DFT results

When cubic Laves phase LaAl2 (Fd-3m) is calculated with r²SCAN+rVV10, the equilibrium crystal shape (ECS) elongation is 1, the ECS flatness is 1, the weighted surface energy of the Wulff shape is 1.293 J/m², the formation energy at a particle size of 5 nm is -0.327 eV/atom and the equilibrium morphology sphericity is 0.98.
When Al$_3$Pd$_4$Si (R3, #146) is calculated with r²SCAN, the mean atomic volume is 14.2 Å³ per atom.
We ran r²SCAN on Zn$_2$Au$_6$Cu (P4$_2$/mnm, #136) and found that its magnetic moment per atom is 0.00 Bohr magnetons per atom.
We ran r²SCAN on AlFeSc(011) surface (Amm2, #38) (remark: on the Sc2Al side of (011), C next to Sc, H to Fe and Sc) and found that its r2SCAN CH$_4$(g) dissociative chemisorption barrier is 0.545 eV, its E$_a$(CH$_4$* dissociation, r2SCAN) is 0.73 eV and its r2SCAN TS energy for CH$_4$ dissociation relative to the gas-phase molecule and clean surface is 0.54 eV.
We ran HSE06 on Ga$_2$MgSiN$_4$ (I$\bar{4}$2m, #121) and found that its theoretical VBM–CBM gap is 4.22 eV.
We ran r²SCAN on the Er2PdSi3(20-21) surface (P6/mmm) and found that its surface energy σ is 1.30 J/m².
When Al$_2$Ca$_3$O$_6$ (R$\bar{3}$, #148) is calculated with r²SCAN, the mass density is 2.97 g/cm³, the E$_{compound}$ − E$_{competing}$ phases is 74 meV per atom and the cohesion energy is 5.99 eV/atom. When Al2Ca3O6 (cubic, Pa-3) is measured, the density is 3.04 g/cm³ (298 K).
When Y5AuSe4 (I4/m) is calculated with r²SCAN, the shear modulus is 43 GPa and the modulus of elasticity is 109 GPa.
When SnS3 (P21/m) is calculated with optB86b-vdW, the mean atomic volume is 24.1 Å³ per atom.
We ran r²SCAN+U on Ni$_{24}$Sr$_{23}$KO$_{72}$ (Cm, #8) (spin polarization neglected) and found that its mass density is 5.29 g/cm³ and its N(E$_F$) is 0.16 per eV per atom.
When ReLi$_2$Br$_6$ (P$\bar{3}$1m, #162) is calculated with r²SCAN+rVV10, the mean atomic volume is 25.6 Å³ per atom.
When zircon-type NbBO$_4$ is calculated with HSE06, the theoretical VBM–CBM gap is 4.30 eV.
When Ta$_5$Te$_2$ (I4/mmm, #139) is calculated with r²SCAN+rVV10, the formation enthalpy is -0.22 eV/atom.
We ran RPBE on Ti$_8$Si(110) surface (I4/mmm, #139) and found that its ΔE_H (RPBE) is -0.847 eV.
When GaNi$_2$Ge$_3$ (R3m, #160) is calculated with r²SCAN, the theoretical VBM–CBM gap is 0.00 eV.
When Fe$_2$Sr$_2$O$_5$ (Pbam, #55) is calculated with HSE06, the theoretical direct gap E$_g$^dir is 3.79 eV. In the lab, Fe2Sr2O5 (Ima2) shows a band gap of 2.0 eV (film, optical transmission edge).
When LiNiVO4 (P4322) is calculated with r²SCAN+U, the bulk elastic modulus is 135 GPa.
When Mg2TeSe (I-42d) is calculated with r²SCAN+rVV10, the magnetic moment per atom is 0.00 Bohr magnetons per atom.
We ran r²SCAN on Pd2ThO4 (I41/a) and found that its shear modulus is 56 GPa and its modulus of elasticity is 154 GPa.
We ran HSE06 on vysotskite (PdS) (P4$_2$/m, #84) and found that its theoretical direct gap E$_g$^dir is 1.06 eV and its theoretical band gap with SOC is 0.86 eV. Experimentally, PdS (P42/m) has a band gap of 1.6 eV (approximate, n-type) and a band gap of 1.6 eV.
When TlTeF$_5$ (Pnma, #62) is calculated with r²SCAN+rVV10, the magnetic moment per atom is 0.00 Bohr magnetons per atom.
We ran r²SCAN, against HSE06's band edges on ruthenium replacing molybdenum (Ru$_\text{Mo}$) in Mo$_5$Cu$_4$O$_{17}$ (P$\bar{1}$, #2) and found that its donor level below the CBM is 1.11 eV, its acceptor ionization energy is 0.89 eV and its ionization energy of the deepest defect level, measured from the nearer band edge is 0.78 eV.
We ran the study of doping limits (r²SCAN, against HSE06's band edges) on Al$_2$CS (I$\bar{4}$2d, #122) and found that its n-type dopability limit below the conduction-band minimum (CBM) is -0.77 eV, its p-type doping limit above the VBM is 1.17 eV and its max(n-type doping limit below CBM, p-type doping limit above VBM) is 1.17 eV.
We ran r²SCAN on UCd$_2$O$_5$(001) surface (C2/c, #15) and found that its surface energy σ is 0.94 J/m².